Computed values

## TiMoC$_{2}$ (P4/mmm)
PBEsol results
remark: without LO-TO splitting
highest Γ-point phonon frequency: 635 cm^-1

## SrNb2O6 (P4/mmm), +2.25% biaxial strain in the (001) plane
PET-OMat-S (machine-learned potential) results
atomic volume: 14.8 Å³ per atom
measured: unstrained SrNb2O6 (P21/c): volume 13.18 Å³/atom (diffraction)

## Ba$_{2}$BiNbO$_{6}$ (P4/mmm), at 5 GPa
r2SCAN+D3(BJ)-ATM results
electronic density of states near the Fermi level (within about 0.2 eV): 0.128 states/eV per atom

## CoNi2Si6 (P-3m1), -2.4% uniaxial strain along [0001]
SevenNet-0 (machine-learned potential) results
atomic volume: 13.1 Å³ per atom

## CsMgGdS$_{3}$ (Cmcm)
PBE+U results
ΔH$_{f}$: -1.93 eV atom⁻¹

## β-NiZn (Pm$\bar{3}$m)
PBE results
mass density: 8.498 g/cm^3
⟨d$_{NN}$⟩: 2.507 Å
length of lattice vector a: 2.894 Å
mean Zn-site bond distance (CN = 8): 2.507 Å
measured: a = 2.914 Å (β, CsCl (B2) type, high-temperature phase, near-equiatomic, not retained by quenching, X-ray diffraction)

## Ga$_{2}$InBi$_{3}$ (P$\bar{3}$m1)
PBE results
ΔH$_{f}$: 0.08 eV atom⁻¹

## PbV$_{2}$O$_{6}$ (C2/m), +0.5% biaxial strain in the (001) plane
HSE06 results
computed minimum direct energy gap: 3.331 eV
measured: unstrained PbV2O6 (Pnma): band gap 2.6 eV

## InGa$_{5}$P$_{3}$As$_{3}$ (Pm)
PBEsol results
length of lattice vector a: 5.607 Å
b: 3.964 Å
unit-cell parameter c: 11.96 Å
mass density: 4.880 g/cm^3
⟨d$_{NN}$⟩: 2.396 Å
conventional-cell β: 90.10 degrees

## beta-Sn$_{3}$N$_{4}$
r2SCAN results
frequency of the lowest Γ-point optical mode (negative values denote imaginary frequencies): 61.92 cm^-1

## Rb$_{2}$AuInBr$_{6}$ (Fm$\bar{3}$m)
PBE results
ΔH$_{f}$: -1.11 eV atom⁻¹

## Ba$_{2}$NbSnO$_{6}$ (P4/mmm)
PBEsol results
mass density: 6.756 g/cm^3
⟨d$_{NN}$⟩: 2.212 Å
length of lattice vector a: 4.148 Å
unit-cell parameter c: 8.318 Å
mean Nb-site bond distance (CN = 4): 2.017 Å

## L11 NiCu (R-3m), -1.2% biaxial strain in the (0001) plane
r2SCAN results
computed E$_{g}$: 0.00 eV

## Ge$_{3}$Si$_{3}$N$_{8}$ (P$\bar{6}$), -2.25% biaxial strain in the (0001) plane
mBJ results
computed E$_{g}$: 4.75 eV

## SnGe2Te3 (I4/mmm), at 3 GPa
PBEsol results
length of lattice vector a: 4.201 Å
unit-cell parameter c: 17.75 Å
mass density: 6.856 g/cm^3
⟨d$_{NN}$⟩: 2.897 Å
min. Te–1NN distance: 2.860 Å
longest Te–X distance (X = first-shell neighbor): 3.042 Å

## YTaBr2Cl6 (P1), +1% uniaxial strain along [001]
LDA results
electron effective mass: 2.04 m_e

## GeCSi$_{6}$ (R3), -3% biaxial strain in the (0001) plane, other dimensions held
GFN1-xTB (tight binding) results
computed E$_{g}$: 0.00 eV

## PbO, 2D form
HSE06@PBE results
ionization potential (IP): 5.69 eV

## Cr$_{2}$As (P4/nmm)
PBEsol results
remark: doubtful
atomic volume: 12.8 Å³ per atom
measured: volume 13.64 Å³/atom (diffraction)

## PdNi$_{3}$Si$_{8}$ (P4/mmm)
MACE-MPA-0 (machine-learned potential) results
atomic volume: 14.2 Å³ per atom

## MgTiS3 (P4mm)
r2SCAN+D3(BJ) results
remark: doubtful
harmonic mean of the directional hole effective masses: 0.852 m_e

## Hf$_{2}$TiS$_{6}$, 2D form
PBE results
computed minimum direct energy gap: 0.641 eV

## Si5Ge3Sn2 (R3m), -0.75% biaxial strain in the (0001) plane
PET-OMat-S (machine-learned potential) results
atomic volume: 24.0 Å³ per atom

## Pd$_{2}$GeSi (P2$_{1}$), +1.6% biaxial strain in the (001) plane, other dimensions held
PET-OMAD-S (machine-learned potential) results
E$_{strained}$ − E$_{unstrained}$: 7.541 meV/atom
half-trace of the in-plane stress tensor (compression negative): 4.939 GPa